Computed values

crystal & symmetry & case & experiment & functional & remark & result \\
\hline
ordered Cd$_{0.2}$Zn$_{0.8}$Se$_{0.4}$Te$_{0.6}$(010) slab & Cm, #8 & 6.3 Å thin film & - & optB88-vdW & - & electron affinity 3.94 eV \\
Mg$_3$Zn$_3$S$_4$Se$_2$ & Cm, #8 & - & - & r²SCAN & - & energy of formation -1.26 eV per atom \\
Li$_2$BaSiSSe$_3$ & Cm, #8 & Cl substitutional on Se (ClSe) (site 1 of 2), site fraction 1/12 & - & PBEsol & - & substitution energy 0.53 eV \\
ordered Hg$_{0.5}$Zn$_{0.5}$O(110) slab & I-42d, #122 & 7.0 Å thin film & - & r²SCAN & - & electron affinity 4.70 eV \\
SrYAuSe3 & Cmcm & P substituting for Se (6-fold site), 1 in 18 & - & CAM-B3LYP & doubtful & computed widest gap near the Fermi level 2.816 eV; computed gap between filled and empty levels 2.816 eV; net spin moment of the cell 1 μB \\
KICl$_2$(001) slab & C2/c, #15 & 13.0 Å thin film & - & HSE06 & - & surface energy 0.06 J/m² \\
Sr3NiAl3Ge2 & P31m & neutral Ge vacancy, 27-atom cell & - & HSE06 & - & density of states within about 0.4 eV of the Fermi level 0.331 states/eV per atom \\
FeAl$_5$(001) slab & Pmma, #51 & 20.8 Å thin film & - & HSE06 & - & density of states within about 0.2 eV of the Fermi level 0.270 states/eV per atom \\
Sc$_3$PdO(100) slab & I4/mcm, #140 & 12.1 Å thin film & - & PBEsol & - & surface energy 1.50 J/m² \\
VPt$_4$Pd$_2$(110) slab & C2/m, #12 & 7.0 Å thin film & - & HSE06 & - & work function 5.09 eV \\
Ru5CoAl6 & P4/mmm & neutral Al vacancy (14-fold site), 24-atom cell & - & TM & - & density of states within about 0.4 eV of the Fermi level 0.939 states/eV per atom \\
RhPd$_4$Zn$_5$ & P4/mmm, #123 & - & - & HSE06 & doubtful: it includes the strain energy of another functional's geometry & energy of formation -0.71 eV per atom \\
WMo2VSe8 & P3m1 & neutral Se interstitial, 36-atom cell, from the pure elements & - & HSE06 & doubtful: it includes the strain energy of another functional's geometry & defect formation energy 2.06 eV \\
ordered Hf$_{0.75}$Ti$_{0.25}$SeTe & P3m1, #156 & P substitutional on Se (PSe) (site 3 of 4), site fraction 1/12 & - & r2SCAN+D3(BJ) & - & lattice constant a 3.792 Å; lattice constant c 25.88 Å; mean distance from the doped site to its 3 nearest neighbours 2.503 Å; change in volume per atom -0.738 % \\
SbAlTe$_3$(100) slab & P-1, #2 & 8.1 Å thin film & - & r²SCAN & - & surface energy 0.08 J/m² \\
LuSc$_2$CuO$_6$ & P-1, #2 & - & - & HSE06 & - & volume 11.4 Å³ per atom \\
ordered Sc$_2$Ga$_{0.5}$Al$_{0.5}$N(11-20) slab & P-6m2, #187 & 8.0 Å thin film & - & PET-OMAD-S (machine-learned potential) & - & surface energy 1.52 J/m² \\
ordered HfAs$_{0.5}$P$_{0.5}$ & P6$_3$/mmc, #194 & neutral As vacancy defect (VAs), supercell of 32 atoms & - & HISS & - & density of states within about 0.4 eV of the Fermi level 0.263 states/eV per atom \\
orthorhombic UPd2Si2 & Fmmm, #69 & - & UPd2Si2 (I4/mmm): ordered moment = 1.96 μB (powder, for U, 4.2 K, neutron diffraction) & r²SCAN & - & density of states within about 0.4 eV of the Fermi level 0.894 states/eV per atom; largest spin moment on one atom 2.330 μB \\
Li2CuO2 & C2/m & Cd substituting for Li, 1 in 12 & - & r2SCAN+rVV10 & - & net spin moment of the cell 5 μB; largest spin moment on one atom 0.594 μB \\
Hf$_3$RhCoCuAl$_3$ & P-6, #174 & neutral Co antisite on the Al site (CoAl), supercell of 27 atoms & - & LDA & - & density of states within about 0.4 eV of the Fermi level 0.578 states/eV per atom; spin polarisation near the Fermi level -3.13 %; net spin moment of the cell 0.330 μB; largest spin moment on one atom 0.343 μB \\
CdHg$_2$Te$_3$ & P3m1, #156 & Ga substitutional on Hg (GaHg) (site 3 of 4), site fraction 1/12 & - & SOGGA & doubtful & substitution energy 0.15 eV \\
CuAlSe$_2$ & P4$_2$/m, #84 & Zn substitutional on Cu (ZnCu), site fraction 1/8 & undoped CuAlSe2 (chalcopyrite, I-42d): band gap = 2.65 eV (110 K) & HLE16 & doubtful: the cell's symmetry or starting geometry may have kept it from a lower structure & computed widest gap near the Fermi level 1.859 eV; computed gap between filled and empty levels 1.184 eV \\
ilmenite-type CaSnO$_3$ & - & Sr substitutional on Ca (SrCa), site fraction 1/6 & - & PET-OMat-S (machine-learned potential) & - & substitution energy 0.37 eV \\